Computed values

Crystal & Symmetry & System & Method & Remark & Result & experimental value \\
\hline
SnPbS2 & - & (110) film, about 12 Å thick ({100} on the underlying cubic axes) & r²SCAN & - & electron affinity χ 3.0 eV & - \\
Ir₂Co₃(001) surface & Immm, No. 71 & 19.4 Å thin film & r²SCAN & doubtful: it includes the strain energy of another functional's geometry & specific surface energy 2.7 J/m² & - \\
cesium calcium bromide(101̄0) surface & P6₃/mmc, No. 194 & 20.0 Å thin film & r2SCAN+D3(BJ) & - & electron affinity χ 1.5 eV & - \\
Heusler LiAg₂Sn(110) surface & - & 6.9 Å thin film & PET-OMAD-S (machine-learned potential) & - & specific surface energy 0.7 J/m² & - \\
Si4GeC3 & P3m1 & - & r²SCAN & doubtful: the cell and its end members may not have kept one structure & E_mix (ref. SiC and SiGe, both P63mc) 293.6 meV per atom & - \\
epsilon-indium monoselenide & - & freestanding sheet, 2-layer & HSEsol & - & calculated band gap 1.7 eV & InSe (P-6m2): optical gap 1.9 eV (film, 2 layers, 300 K, photoluminescence) \\
ordered Zr₀.₅Ti₀.₅O₂(010) surface & P2₁2₁2, No. 18 & 10.3 Å thin film & HSE06 & - & ionisation energy 7.7 eV & - \\
VW₂NbS₈ & Pmm2, No. 25 & Cl_S center (site 3 of 4), substituted fraction x = 1/16 & PBE+D3(BJ) & - & energy of substitution 0.8 eV & - \\
SrCaZrRuO₆ & I4̄, No. 82 & - & r²SCAN & doubtful: it includes the strain energy of another functional's geometry & E_mix (ref. Sr₂ZrRuO₆ and Ca₂ZrRuO₆, both I4/m) 5.116 meV per atom & - \\
ordered Sc₀.₅In₀.₅N & Pmm2, No. 25 & V_Sc⁰ center (site 1 of 3), 24-atom supercell & PBEsol & doubtful: the moment doesn't fit the electron count, so bands are partly filled on this k-mesh & total spin magnetic moment of the cell 2.358 μ_B; highest spin moment of any atom 0.291 μ_B & - \\
TaPbS₂ & P6₃/mmc, No. 194 & - & r2SCAN+rVV10 & doubtful & density of states within about 0.4 eV of the Fermi energy 0.318 states/eV per atom & - \\
CdIn2O4 & Imma & neutral In vacancy (6-fold site), 28-atom cell, from the pure elements & PBEsol & - & formation energy 8.3 eV & - \\
fcc titanium(111) surface & - & 19.0 Å thin film & vdW-DF-cx & - & density of states within about 0.2 eV of the Fermi energy 1.828 states/eV per atom & - \\
costibite cobalt antimony sulfide(100) surface & Pmn2₁, No. 31 & 3.6 Å thin film & PBE & - & electron affinity χ 4.6 eV & - \\
aluminum antimonide & - & film with its surfaces parallel to the (110) planes, thickness ≈ 9 Å, N substituted for the outermost Sb & r²SCAN & - & work function φ 4.8 eV & - \\
Mn₄Cu(101̄1) surface & R3̄m, No. 166 & 6.4 Å thin film & PET-OMat-S (machine-learned potential) & - & specific surface energy 2.4 J/m² & - \\